Simulation summary

Formula  Symmetry  Case  observed  Theory  Remark  Result
B₃PAsSb  P3m1, trigonal  -  -  DFT-LDA  -  θ_D from the mean sound velocity 649.5 K
W2Ir3Co3  Amm2  -  -  GGA-PBEsol  -  heat of formation -0.2 eV per atom
GaInNSb  P3m1, trigonal  (0001) plane strained biaxially by +0.5%  -  DFT-LDA  doubtful  average electron speed at the Fermi level 4.214 10⁵ m/s
Cr₃VSi₄  R3, rhombohedral  -  -  DFT-LDA  -  density of states within about 0.2 eV of the Fermi energy 0.884 states/eV per atom
SnRbCsI₆  F4̄3m, cubic  -  -  PBE+D3(BJ)  without LO-TO splitting  ω_max(Γ) 155 1/cm
ordered Si₀.₅Sn₀.₅  R3̄m, rhombohedral  -  -  GLLB-SC  -  calculated direct gap E_g,dir 0.950 eV
RhFeSc  Imma, orthorhombic  -  -  PET-OMat-S (machine-learned potential)  -  lowest optical-branch frequency at the BZ center (negative for an imaginary mode) 107.6 1/cm
KLaSn2O6  P4/mmm  -  -  PBEsol+U  -  CBM effective mass 0.21 m0
Co₆Sr₂As₅  I4/mmm, tetragonal  -  -  GGA-PBE  -  largest local spin magnetic moment μ_spin 0.230 μB
InThTe  P4/nmm, tetragonal  -  -  PET-OMat-S (machine-learned potential)  -  heat of formation -0.8 eV per atom
SrSbP  P4/nmm, tetragonal  -  -  GGA-PBE  -  heat of formation -0.7 eV per atom
Ba4TeSe3  Pm-3m  -  -  GGA-PBEsol  -  Hill-averaged Poisson ratio 0.258; polycrystalline P-wave velocity 3.596 km/s; transverse elastic wave velocity in the polycrystal 2.052 km/s; θ_D from the mean sound velocity 203.3 K
Sn₂HfSr₃O₉  P4/mmm, tetragonal  -  -  CHGNet 0.3.0 (machine-learned potential)  -  mean atomic volume 14 A^3/atom
Ge2N2O  Cmc21  -  a = 9.312, b = 5.755, c = 5.105 Å (time-of-flight neutron diffraction, on the paper's own axes)  GGA-PBEsol  -  cell length a 9.344 angstrom; unit-cell parameter b 5.783 angstrom; c-axis length 5.127 angstrom; mass per unit volume 4.538 g/cm3; mean NN distance 1.790 angstrom
Ag₂S (silver(I) sulfide)  Cmce, orthorhombic  -  Ag2S (β, acanthite, P21/c): density = 7.326 g/cm³  r²SCAN  -  mass per unit volume 7.298 g/cm3; mean NN distance 2.578 angstrom; cell length a 4.766 angstrom; unit-cell parameter b 7.306 angstrom; c-axis length 6.476 angstrom; S-site bond length averaged over the 8 nearest neighbours 2.717 angstrom
Ni₆CoMn  P4/mmm, tetragonal  +1.5% axial strain in the [001] direction  -  GGA-PBE  -  mean atomic volume 11 A^3/atom
ordered MnS₀.₅Se₀.₅  R3̄m, rhombohedral  -  -  r²SCAN  -  mean atomic volume 18 A^3/atom
Ga₃In₃NAs₅  Pm, monoclinic  +1.6% axial strain in the [001] direction  -  GGA-PBEsol  -  mean atomic volume 23 A^3/atom
altaite (lead(II) telluride)  -  1.5 GPa  PbTe (rocksalt, Fm-3m) at ambient pressure: smallest direct gap = 0.32 eV (300 K)  PBE0@PBE  -  calculated direct gap E_g,dir 1.406 eV
CoK₂CsF₅  P4/mbm, tetragonal  -  -  PBE+U  -  net magnetization 0.3 μB/atom
LuTaO₄ (lutetium tantalate)  C2, monoclinic  -  -  MACE-MPA-0 (machine-learned potential)  -  heat of formation -3.4 eV per atom
wurtzite magnesia  P6₃mc, hexagonal  (112̄0)-plane biaxial strain: +3%, cell clamped out of plane  unstrained MgO (rocksalt, Fm-3m): highest zone-centre phonon = 396 cm⁻¹ (single crystal, 300 K, infrared spectroscopic ellipsometry)  rigid-ion Morse (force field)  without LO-TO splitting  ω_max(Γ) 579 1/cm
SiO₂ (silicon dioxide)  Cmce, orthorhombic  +0.5% axial strain in the [010] direction  unstrained SiO2 (P3221): volume = 12.57 Å³/atom (diffraction)  non-SCC DFTB (tight binding)  -  mean atomic volume 17 A^3/atom
PbLa₂GeO₆  I4/m, tetragonal  -  -  r²SCAN  -  calculated direct gap E_g,dir 2.407 eV
TlSe-type In₀.₅Ga₀.₅Se  I4/mcm, tetragonal  -  -  DFT-LDA  -  mean atomic volume 24 A^3/atom
MnFeNi2  Pmmm  -  -  GGA-PBEsol  -  mean atomic volume 11 A^3/atom
cubic perovskite cesium calcium chloride  -  (110) plane strained biaxially by -1.5%  -  DFT-LDA  -  mean atomic volume 28 A^3/atom
Mo₂Nb₂Se₃Te₅  P3m1, trigonal  -  -  rev-vdW-DF2  -  heat of formation -0.5 eV per atom
GaAlO3  Pm-3m  -  -  GGA-PBE  -  lowest optical-branch frequency at the BZ center (negative for an imaginary mode) -294.6 1/cm
PdLi₂  P6/mmm, hexagonal  -  -  GGA-PBEsol  -  density of states within about 0.2 eV of the Fermi energy 0.239 states/eV per atom; average electron speed at the Fermi level 8.368 10⁵ m/s; Drude ħω_p (rms average over x, y and z) 5.905 eV; unscreened plasma energy in the basal plane 4.484 eV; ω_p ∥ c 8.025 eV; mean ρ_0 × λ over crystal directions 12.58 10⁻¹⁶ Ω m²
NiCo₂Ru₂Si₁₀  Cm, monoclinic  (001)-plane biaxial strain: +3%, cell clamped out of plane  -  GGA-PBEsol  -  mean NN distance 2.366 angstrom; shortest bond length from Co to its first coordination sphere 2.343 angstrom; d_max from Co to its first coordination shell 2.401 angstrom
SnHf₂SiO₈  I4̄m2, tetragonal  (100)-plane biaxial strain: +4.5%, cell clamped out of plane  -  r²SCAN  -  lowest optical-branch frequency at the BZ center (negative for an imaginary mode) -32.16 1/cm; average ε_∞ 4.071; polarization-averaged long-wavelength refractive index 2.018